Computed values

monoclinic FeCoAs4 (P2/m) by r²SCAN => formation energy -0.21 eV/atom
triclinic GdCuAuGe24Si32P5 (P1) by r²SCAN (remark: the magnetic order is undecided) => net magnetic moment 0.11 μB/atom
orthorhombic Lu3RhS6 (Fdd2), (100)-oriented surface, slab: large by the study of adsorption in HSE06 (starting from r2SCAN+rVV10's structures) => adsorption energy of H by HSE06 -0.08 eV
monoclinic TlCuZn10S12 (Cm) by r2SCANh => density 4.51 g/cm³, energy above competing phases 23 meV/atom
cubic Ga4SbAs3 (P-43m) by HSE06 => calculated least direct gap 0.83 eV, calculated band gap with spin-orbit coupling 0.67 eV; vs measured: GaAs0.75Sb0.25 (alloy, F-43m): band gap 1.08 eV (film, 300 K, photoemission)
sinhalite (MgAlO(BO3)) by r²SCAN => volume 8.9 Å³/atom; vs measured: volume 8.66 Å³/atom (diffraction)
orthorhombic Fe3O2(BO3) (Pbam) by r2SCAN+U => calculated band gap 1.11 eV
La4FeAl3O12 (R-3c) by r2SCAN+U => net magnetic moment 0.00 μB/atom
trigonal K2MgPd3S2 (P-3m1) by r²SCAN => bulk modulus 36 GPa
orthorhombic CsIn3Br6 (Pnnm), (012)-oriented surface by r2SCAN+rVV10 => surface energy 0.19 J/m2
tetragonal Ba3Hf2O7 (I4/mmm) by r2SCAN+rVV10 => net magnetic moment 0.00 μB/atom
hexagonal ThCoGaH2 (P63/mmc) by PBEsol => net magnetic moment 0.00 μB/atom
MgB12 (Fm-3m) by r2SCAN+rVV10 => shear modulus 178 GPa, Young's modulus 416 GPa
tetragonal copper iron disulfide (I-42d), (100)-oriented surface, slab: large by the study of adsorption in HSE06+D4 (starting from r2SCAN's structures) => adsorption energy of H by HSE06+D4 -0.97 eV
hexagonal PbTa7O19 (P-6c2) by r²SCAN => density 8.74 g/cm³, energy above competing phases 24 meV/atom, cohesive energy 7.07 eV/atom, states at Fermi level 0.13 per eV per atom
rhombohedral ThW6S8 (R-3) by r²SCAN => bulk modulus 110 GPa